{"formula": "hexagonal CdTe", "xc": "r²SCAN", "calculated minimum direct band gap [eV]": 1.211, "measured": "CdTe (P63mc): band gap = 1.47 eV (film, UV-Vis absorption)"}
{"formula": "Li2BiNbO6", "sg": "R3", "xc": "GGA-PBEsol", "density [g/cm^3]": 6.202, "mean NN distance [Å]": 1.970, "a-axis lattice constant [Å]": 5.221, "lattice parameter c [Å]": 14.01, "mean Bi-site bond distance (CN = 6) [Å]": 2.114}
{"formula": "antiperovskite Sr3NP", "sg": "Pm-3m", "xc": "GGA-PBE", "cell volume per atom [Å^3/atom]": 26}
{"formula": "Pd2Co7Sn3", "sg": "P3m1", "xc": "PET-OMat-S (machine-learned potential)", "cell volume per atom [Å^3/atom]": 14}
{"formula": "Mg2SiO4", "sg": "P-3m1", "case": "-3% biaxial strain in the (10-10) plane", "xc": "HSE06+D3(BJ)", "calculated bandgap energy [eV]": 6.9, "measured": "unstrained Mg2SiO4 (forsterite, Pnma): band gap = 8.7 eV (300 K, normal-incidence specular reflectance)"}
{"formula": "Al3B4N7", "sg": "Cm", "case": "at 6 GPa", "xc": "rVV10", "electron band mass [mₑ]": 0.58}
{"formula": "Mn2Tl3V3O14", "sg": "P31m", "xc": "PBE+U", "cell volume per atom [Å^3/atom]": 16}
{"formula": "AlSb", "sg": "F-43m", "xc": "r²SCAN", "direction-averaged hole mass m_h (harmonic mean) [mₑ]": 0.199, "measured": "hole mass = 0.4 m_e"}
{"formula": "ZrSe2", "sg": "P42/nmc", "xc": "GGA-PBE", "calculated bandgap energy [eV]": 0.5, "measured": "ZrSe2 (P-3m1): band gap = 1.18 eV"}
{"formula": "Zn2Sn2Se3Te3", "sg": "Cm", "xc": "PBE+D3(BJ)", "heat of formation [eV/atom]": -0.2}
{"formula": "cubic perovskite SrTiO3", "case": "uniaxial strain ε = +2.25% along [111]", "xc": "r²SCAN", "calculated minimum direct band gap [eV]": 2.458, "measured": "unstrained SrTiO3 (cubic perovskite, Pm-3m): smallest direct gap = 3.75 eV (Γ-Γ)"}
{"formula": "SnSi2Ge3", "sg": "Imm2", "case": "-3% uniaxial strain along [010]", "xc": "GW (G0W0 from PBEsol)", "calculated bandgap energy [eV]": 0.5}